Calculated properties

HSE06 predicts that Ca3PbS4 (space group Pmmm) has a calculated energy band gap of 2.59 eV.
HSE06 predicts that Sr2CaWO6 (space group P21/c) has a calculated energy band gap of 4.67 eV. When it is measured, the band gap is 3.51 eV (double perovskite, powder, optical gap quoted from earlier work).
r2SCAN gives ZrO2 (space group P21/m) a calculated energy band gap of 4.79 eV. In experiments on ZrO2 (phase not stated), the band gap is 5.8 eV (indirect).
r²SCAN+rVV10 gives AgIn3As2Se2 (space group P-4m2) a calculated energy band gap of 0.00 eV.
HSE06 gives NaLi2ErI6 (space group C2) (remark: 4f levels left out) a calculated energy band gap of 4.27 eV.
HSE06 gives NaAsTeO6 (space group P-31c) a calculated energy band gap of 4.76 eV.
HSE06 predicts that wolframite-type magnesium tungsten oxide has a calculated energy band gap of 4.87 eV. Experimentally, it has a band gap of 4.06 eV (wolframite, direct, optical absorption).
HSE06 gives PbBiO2Br (lead bismuth oxybromide) (space group I4mm) a calculated energy band gap of 2.63 eV. Measurements on PbBiO2Br (anti-ThCr2Si2 type) find a band gap of 2.47 eV.
r²SCANh predicts that Ba3Ta2O8 (space group R-3m) has a calculated energy band gap of 6.03 eV.
r2SCAN predicts that CuMn2(PO4)3 (space group P-1) has a calculated energy band gap of 0.15 eV.
HSE06 gives LiCuIn2Te4 (space group I-4) a calculated energy band gap of 1.58 eV.
HSE06 predicts that Nd2InNbO7 (space group Imma) (remark: 4f levels left out) has a calculated energy band gap of 4.32 eV.
HSE06 gives ScNb2O6 (space group P42/mnm) a calculated energy band gap of 0.00 eV.
HSE06 predicts that Ca6TeS5 (space group C2/m) has a calculated energy band gap of 2.99 eV.
HSE06 gives Ag2BeSnSe4 (space group I-42m) a calculated energy band gap of 0.71 eV.
HSE06 gives Pb7SiO16 (space group Immm) a calculated energy band gap of 0.24 eV.